First-principles data

Formula; Space group; System; Method; Remark; Result; measured
Ni3PdGeSi3; #6; biaxial ε_∥ = -1%, (100) plane; PBEsol; -; "D(E) averaged from about 0.2 eV below to about 0.2 eV above E_F 0.257 states/eV per atom; E_strained − E_unstrained 2.236 meV atom⁻¹; average in-plane stress (tensile positive) -2.755 GPa"; -
RuZrPb2O6; #12; -; LDA (VWN); -; "D(E) averaged from about 0.2 eV below to about 0.2 eV above E_F 0.343 states/eV per atom; electron spin polarization in an energy window around E_F -71.67 %; maximum local spin moment 1.195 Bohr magnetons"; -
Re2S3Se; -; sheet; PBE+SOC; -; D(E) averaged from about 0.2 eV below to about 0.2 eV above E_F 0.250 states/eV per atom; -
HfWTi3C5; R3m; -1% biaxial strain in the (0001) plane; r²SCAN; -; D(E) averaged from about 0.2 eV below to about 0.2 eV above E_F 0.192 states/eV per atom; -
Si2CSn; #160; under 2 GPa pressure; rev-vdW-DF2; -; "D(E) averaged from about 0.2 eV below to about 0.2 eV above E_F 0.276 states/eV per atom; mean Fermi velocity ⟨v_F⟩ 9.560 10⁵ m/s"; -
1T-TiSe2; -; -; PBE+D3(BJ); -; "D(E) averaged from about 0.2 eV below to about 0.2 eV above E_F 0.316 states/eV per atom; mean Fermi velocity ⟨v_F⟩ 4.182 10⁵ m/s; isotropic shear modulus μ (Hill approximation) 31.79 GPa; Hill Young's modulus E_H 77.15 GPa; elastic modulus C11 118.1 GPa; elastic modulus C12 25.97 GPa"; C11 = 120 GPa, C12 = 42 GPa (trigonal, single crystal, inelastic neutron scattering)
Pb2Rh; #140; -; PBEsol; -; "D(E) averaged from about 0.2 eV below to about 0.2 eV above E_F 0.521 states/eV per atom; melting point 944.9 K"; -
simple cubic Ge; -; -; AM05; -; "D(E) averaged from about 0.2 eV below to about 0.2 eV above E_F 0.460 states/eV per atom; mean Fermi velocity ⟨v_F⟩ 14.44 10⁵ m/s"; -
SnReWSe6; #8; biaxial ε_∥ = -2%, (001) plane; PBE+D3(BJ); -; "D(E) averaged from about 0.2 eV below to about 0.2 eV above E_F 0.359 states/eV per atom; E_strained − E_unstrained 7.084 meV atom⁻¹; average in-plane stress (tensile positive) -2.687 GPa"; -
Al6NbTi; #65; -; SCAN; -; D(E) averaged from about 0.2 eV below to about 0.2 eV above E_F 0.301 states/eV per atom; -
ordered Sn0.5Si1.5GeC; #8; biaxial ε_∥ = +1%, (010) plane; PBE; -; "D(E) averaged from about 0.2 eV below to about 0.2 eV above E_F 0.256 states/eV per atom; E_strained − E_unstrained 1.616 meV atom⁻¹; average in-plane stress (tensile positive) 1.657 GPa"; -
antiperovskite InLa3C; -; -; r²SCAN; -; D(E) averaged from about 0.2 eV below to about 0.2 eV above E_F 0.572 states/eV per atom; -
Al2Ni5Pt; #166; under 4 GPa pressure; PBEsol; -; D(E) averaged from about 0.2 eV below to about 0.2 eV above E_F 0.737 states/eV per atom; -
Sb3AlPAs3; #6; at the lattice parameters of In3AlPAs3; PBEsol; -; D(E) averaged from about 0.2 eV below to about 0.2 eV above E_F 0.397 states/eV per atom; -
cubic Ni4N; -; biaxial ε_∥ = +1%, (110) plane; PBEsol; -; "D(E) averaged from about 0.2 eV below to about 0.2 eV above E_F 1.542 states/eV per atom; electron spin polarization in an energy window around E_F -47.69 %; maximum local spin moment 0.667 Bohr magnetons; E_strained − E_unstrained 1.579 meV atom⁻¹; average in-plane stress (tensile positive) 2.922 GPa"; -
ordered Ta0.5Nb0.5Co3; #123; -; LDA; -; D(E) averaged from about 0.2 eV below to about 0.2 eV above E_F 0.990 states/eV per atom; -
V3Se4; #12; -; PBE; -; "D(E) averaged from about 0.2 eV below to about 0.2 eV above E_F 0.464 states/eV per atom; electron spin polarization in an energy window around E_F 19.83 %; maximum local spin moment 2.239 Bohr magnetons"; -
PdCoIrSi6; #156; under 4.5 GPa pressure; PBEsol; -; D(E) averaged from about 0.2 eV below to about 0.2 eV above E_F 0.234 states/eV per atom; -
Pd2Ge; #194; -; AM05; doubtful: the k-mesh, or the interpolation on it, may be too coarse; D(E) averaged from about 0.2 eV below to about 0.2 eV above E_F 0.509 states/eV per atom; -
AuK5CSe; #160; -; PBE; -; D(E) averaged from about 0.2 eV below to about 0.2 eV above E_F 0.849 states/eV per atom; -
SnSb2Se2Te2; #166; biaxial ε_∥ = +1.6%, (0001) plane; LDA; -; "D(E) averaged from about 0.2 eV below to about 0.2 eV above E_F 0.353 states/eV per atom; average in-plane stress (tensile positive) 0.995 GPa"; -
In2AuSb2; #41; -; RPBE; doubtful; D(E) averaged from about 0.2 eV below to about 0.2 eV above E_F 0.446 states/eV per atom; -
CuSbSe2; #160; -; PBEsol; -; "D(E) averaged from about 0.2 eV below to about 0.2 eV above E_F 0.460 states/eV per atom; mean Fermi velocity ⟨v_F⟩ 3.734 10⁵ m/s"; -
Cu3GeO4; Cm; -; rev-vdW-DF2; -; D(E) averaged from about 0.2 eV below to about 0.2 eV above E_F 0.527 states/eV per atom; -
CuZrSi2; #129; -; PBE; -; D(E) averaged from about 0.2 eV below to about 0.2 eV above E_F 0.412 states/eV per atom; -
Pb4As; #139; +4.5% shear deformation between [100] and [001]; PBE; -; "D(E) averaged from about 0.2 eV below to about 0.2 eV above E_F 0.494 states/eV per atom; E_strained − E_unstrained 3.242 meV atom⁻¹; tangential stress 0.712 GPa"; -
cubic Laves phase Cu2Mg; -; under 5 GPa pressure; PBE; -; D(E) averaged from about 0.2 eV below to about 0.2 eV above E_F 0.409 states/eV per atom; -
alpha-MoSi2; #139; under 8 GPa pressure; PBE; -; D(E) averaged from about 0.2 eV below to about 0.2 eV above E_F 0.083 states/eV per atom; -
NiCoGeSi; #26; +1.8% shear deformation between [001] and [100]; PBEsol; -; D(E) averaged from about 0.2 eV below to about 0.2 eV above E_F 0.349 states/eV per atom; -
Al4NiRu; #166; -; AM05; -; D(E) averaged from about 0.2 eV below to about 0.2 eV above E_F 0.545 states/eV per atom; -
WTaZrSi6; #3; -; PBEsol; -; D(E) averaged from about 0.2 eV below to about 0.2 eV above E_F 0.306 states/eV per atom; -
ordered Hf0.5Ti0.5GeSi; #22; -; SCAN; -; D(E) averaged from about 0.2 eV below to about 0.2 eV above E_F 0.331 states/eV per atom; -